First-principles data

compound  symmetry  case  method  remark  result  expt.
Sn2SeTe  -  sheet  DFT (PBE)  doubtful: the k-points may have missed a band edge, or a crossing of bands  me* 0.10 m0  -
MgZn4SeTe4  Imm2  -1.2% uniaxial strain along [001]  PET-MAD-S 1.6+D3(BJ) (machine-learned potential)  -  strain energy 0.484 meV per atom; uniaxial normal stress (compression negative) -0.471 GPa  -
InFeO3  R3c  spins alternating (0001) planes  DFT-LDA  doubtful  calculated electronic band gap 0.21 eV  -
AgO4I  I-42m  +0.5% biaxial strain parallel to (001)  PBE+D3(BJ)  -  wavenumber of the lowest-lying optical phonon at the Brillouin zone centre (negative if imaginary) 77.26 cm^-1  -
CdMg2ZnO4  Pm  -  PET-OMat-S (machine-learned potential)  -  mean atomic volume 13.4 Å³ per atom  -
In8P7As  Cm  under biaxial strain of -3% in the (010) plane, other dimensions fixed  DFT (PBE)  -  reciprocal of the direction-averaged inverse hole effective mass 0.141 m0; strain energy 22.62 meV per atom; mean in-plane normal stress in the tension-positive convention -4.768 GPa  -
TaNbP2  Imm2  -  DFT (PBEsol)  -  ΔEf -1.07 eV/atom  -
MgS3  Pmm2  -  PET-OMat-S (machine-learned potential)  -  ΔEf -0.40 eV/atom  -
PbZrO3  P4mm  -  r2SCAN meta-GGA  -  calculated minimum direct band gap 3.064 eV  -
rhombohedral YOF  -  +2.4% biaxial strain parallel to (0001)  HSE06@PBE  -  calculated minimum direct band gap 6.724 eV  unstrained YOF (R-3m): band gap 7.2 eV (powder)
Bi2Se3  Pnma  -0.8% biaxial strain parallel to (010)  HSE06@PBE  -  calculated electronic band gap 1.30 eV  unstrained Bi2Se3 (trigonal layered, R-3m): band gap 0.2 eV (optical measurement)
TaCrMoC3  P3m1  +2% biaxial strain parallel to (0001)  DFT (PBEsol)  -  net magnetic moment μ 0.27 μB/atom  -
CsCl-type LaHg  -  -  MS2  -  electronic density of states near the Fermi level (within about 0.2 eV) 1.438 states/eV per atom; Fermi velocity averaged over the Fermi surface 3.196 10⁵ m/s  -
CsHgAs3O6  R3  -  TPSS  -  calculated minimum direct band gap 1.996 eV  -
InAl3O6  Cm  -  SevenNet-l3i5+D3(BJ) (machine-learned potential)  -  ΔEf -2.66 eV/atom  -
GaSi2VO8  I-4m2  -  RPBE  -  reciprocal of the direction-averaged inverse hole effective mass 1.881 m0  -
4H-SnSe2  -  -  PBE+D3(BJ)  -  elastic modulus C33 30.77 GPa; elastic modulus C44 11.91 GPa  -
Ni5Zn2Al3  P4/mmm  under biaxial strain of +2% in the (100) plane, other dimensions fixed  DFT (PBE)  -  calculated electronic band gap 0.00 eV  -
ZrWC2  P-6m2  +2% biaxial strain in the (0001) plane  r2SCAN meta-GGA  -  calculated electronic band gap 0.00 eV  -
GeSiO4  R-3m  -  LAK  doubtful: it includes the strain energy of another functional's geometry  ΔEf -2.33 eV/atom  -
InGaAl2S5O  P1  -3% biaxial strain parallel to (001)  SevenNet-l3i5 (machine-learned potential)  -  strain energy 14.08 meV per atom; mean in-plane normal stress in the tension-positive convention -3.946 GPa  -
In3GaSe3S  -  2D sheet, under an in-plane biaxial strain of +2.4%  DFT (PBE)  -  me* 0.17 m0  -
Fe9Cu3C5  P-62m  -  DFT (PBE)  -  highest spin moment of any atom 1.440 μB  -
WZrSSe3  P3m1  -  GFN1-xTB (tight binding)  doubtful: it relaxed to a cell whose proportions differ from the given one's by over 8%  mean atomic volume 20.5 Å³ per atom  -
Cu  Fm-3m  -  GFN1-xTB (tight binding)  -  mean atomic volume 14.0 Å³ per atom  volume 11.58 Å³/atom (diffraction)
cubic HfO2  -  -  GW (G0W0 from PBE)  -  calculated minimum direct band gap 5.430 eV  HfO2 (monoclinic, P21/c): smallest direct gap 5.61 eV (powder, 300 K, diffuse reflectance)
spinel CoCr2O4  -  under biaxial strain of -2.4% in the (001) plane, other dimensions fixed  MACE-MPA-0 (machine-learned potential)  -  strain energy 15.89 meV per atom; mean in-plane normal stress in the tension-positive convention -10.51 GPa  -
ZrTaSiGe  Pm  -  RPBE  -  electronic density of states near the Fermi level (within about 0.2 eV) 0.501 states/eV per atom  -
PdSe2  Pa-3  -  r²SCAN+rVV10  -  bulk modulus B0 98 GPa  -
NbTaN2  P-6m2  -  DFT-LDA  -  electronic density of states near the Fermi level (within about 0.2 eV) 0.187 states/eV per atom; Fermi velocity averaged over the Fermi surface 4.741 10⁵ m/s  -
Sn3CuO4  P4mm  -1.6% biaxial strain parallel to (100)  DFT-LDA  doubtful: the run may have ended in a false, metastable or unconverged electronic or spin state  electronic density of states near the Fermi level (within about 0.2 eV) 0.342 states/eV per atom; degree of spin polarisation around EF 3.95 %; highest spin moment of any atom 0.190 μB  -
beta-SiC  -  -  GFN1-xTB (tight binding)  -  energy difference ΔE with respect to the P63/mmc phase -429.6 meV per atom  -